## V (vanadium metal) (#223)
r2SCAN meta-GGA results
shear modulus G: 40.1 GPa
Young's modulus: 112 GPa
ν: 0.40
mass density: 6.26 g cm⁻³
bulk modulus (K): 191 GPa
universal anisotropic index: 0.09
lab value: V (Im-3m): shear modulus = 48.1 GPa (ultrasonic), Young's modulus = 127.6 GPa (isotropic mean value), density = 6.09 g/cm³ (298 K, X-ray density), bulk modulus = 163 GPa (polycrystal, ultrasonic pulse-echo); V (bcc, Im-3m): Poisson's ratio = 0.36

## ZnCrSnF₆ (zinc chromium tin fluoride) (#9)
r2SCAN+U results
shear modulus G: 10.9 GPa
Young's modulus: 28.5 GPa
ν: 0.31
mass density: 4.19 g cm⁻³
bulk modulus (K): 24.4 GPa
universal anisotropic index: 2.2